Formula & Symmetry & lab value & Theory & Formation energy [eV/atom] \\
\hline
Ca2IrGaC6 & Pmmm & - & DFT (r2SCAN) & -0.3 \\
KW2P3 & P63/mmc & - & DFT (PBE) & -0.4 \\
RbBF4 & P-43m & RbBF4 (Pnma): formation enthalpy = -1880 kJ/mol (298.15 K, National Bureau of Standards critical evaluation of thermochemical measurements) & DFT (r2SCAN) & -3.2 \\
RbKI2 & Fm-3m & - & DFT (r2SCAN) & -1.7 \\
rhombohedral MgHgO2 & R-3m, rhombohedral & - & r²SCAN+rVV10 & -1.7 \\
Pd6Ge2P & P3 & - & DFT (r2SCAN) & -0.5 \\
tetragonal BaRh2Pb2 & I4/mmm, tetragonal & - & DFT (PBE) & -0.3 \\
trigonal Ba2Y2Rh7 & P-3m1, trigonal & - & DFT (PBE) & -0.4 \\
cubic Laves phase LaRu2 & - & - & DFT (r2SCAN) & -0.1 \\
rhombohedral LaAlO3 & R-3c & formation enthalpy = -1801.6 kJ/mol (perovskite, 298 K) & r²SCAN+rVV10 & -3.7 \\
monoclinic BaGa2O4 & P21, monoclinic & - & DFT (r2SCAN) & -2.4 \\
MgFe2Ge2 & I4/mmm & - & DFT (r2SCAN) & 0.0 \\